Q: What does r2SCAN+D4 give for ordered Ga<sub>0.5</sub>Al<sub>0.5</sub>As (P3m1)?
A: The atomic volume is 23 Å³ per atom.

Task: estimate the GGA-PBE result for zinc-blende AlP (F-43m).
Answer: atomic volume 21 Å³ per atom

Q: What does PBE+D3(BJ) give for HfPtSe<sub>2</sub>Te<sub>2</sub> (Pm)?
A: The atomic volume is 24 Å³ per atom.

Task: estimate the GGA-PBEsol result for antifluorite K2PtCl6 (Fm-3m).
Answer: atomic volume 25 Å³ per atom
In the lab, K2PtCl6 (Fm-3m) shows a volume of 25.24 Å³/atom (120 K, diffraction).

Task: estimate the DFT-LDA result for B2 NiAl.
Answer: atomic volume 11 Å³ per atom
As measured, it has a volume of 11.96 Å³/atom (diffraction).

Q: What does GGA-PBE give for Fe3Co2Ni (P4/mmm)?
A: The atomic volume is 12 Å³ per atom.

Task: estimate the GFN1-xTB (tight binding) result for ordered CuI<sub>0.75</sub>Br<sub>0.25</sub> (P-43m).
Answer: atomic volume 28 Å³ per atom

Q: What does PET-MAD-S 1.6+D3(BJ) (machine-learned potential) give for orthorhombic ZnGeN2 (Pna21)?
A: The atomic volume is 11 Å³ per atom.
Experiment gives it a volume of 11.40 Å³/atom (diffraction).

Task: estimate the PET-OMat-S (machine-learned potential) result for ordered PtIn<sub>1.5</sub>Al<sub>0.5</sub> (Cmmm).
Answer: atomic volume 21 Å³ per atom

Task: estimate the rigid-ion Morse (force field) result for ilmenite NiTiO<sub>3</sub> (R-3).
Answer: atomic volume 10 Å³ per atom
In experiments on it, the volume is 10.08 Å³/atom (diffraction).

Task: estimate the SevenNet-0 (machine-learned potential) result for pyrite-type SnO<sub>2</sub> (Pa-3).
Answer: atomic volume 12 Å³ per atom
As measured, SnO2 (P42/mnm) has a volume of 11.97 Å³/atom (diffraction).

Q: What does GGA-PBEsol give for NiSi (Pmmn)?
A: The atomic volume is 11 Å³ per atom.
In experiments on NiSi (Pnma), the volume is 12.10 Å³/atom (diffraction).